Simulation summary

At the AM05 level, AuNi2 in I4/mmm shows a volume per atom of 12.6 Å3/atom.
At the vdW-DF2 level, Re3S2SeTe3 in Cm (at a pressure of 6 GPa) shows a volume per atom of 22.1 Å3/atom.
At the MACE-MPA-0 (machine-learned potential) level, MnFe2Co3 in P4/mmm (+2.4% biaxial strain in the (110) plane) shows a volume per atom of 12.1 Å3/atom.
At the DFT (PBEsol) level, ordered Sc0.5Al0.5N in R-3m (at a pressure of 5 GPa) shows a volume per atom of 9.5 Å3/atom.
According to vdW-DF-cx, orthorhombic potassium cyanide in Pmmn has a volume per atom of 22.6 Å3/atom.
At the PET-OMat-S (machine-learned potential) level, CoCrNb in Imma (at a pressure of 12 GPa) shows a volume per atom of 12.6 Å3/atom.
In the lab, NiWO4 (P2/c) shows a volume of 10.65 Å³/atom (diffraction). According to MACE-MPA-0 (machine-learned potential), NiWO4 in P2/c (remark: not the ground state) has a volume per atom of 11.3 Å3/atom.
At the DFT (PBEsol) level, ordered Sn0.125Ge0.125Si0.75 in P-42m shows a volume per atom of 21.9 Å3/atom.
According to r2SCAN meta-GGA, CuPd3Mn2 in P4/mmm (remark: doubtful: it relaxed to a cell whose proportions differ from the given one's by over 8%) has a volume per atom of 14.3 Å3/atom.
At the DFT-LDA level, In2CH2 in P-3m1 shows a volume per atom of 15.3 Å3/atom.
According to r2SCAN meta-GGA, BiInK2Cl6 in R3 has a volume per atom of 34.0 Å3/atom.
As measured, VB2 (P6/mmm) has a volume of 7.82 Å³/atom (diffraction). According to N12, AlB2-type vanadium diboride in P6/mmm has a volume per atom of 7.7 Å3/atom.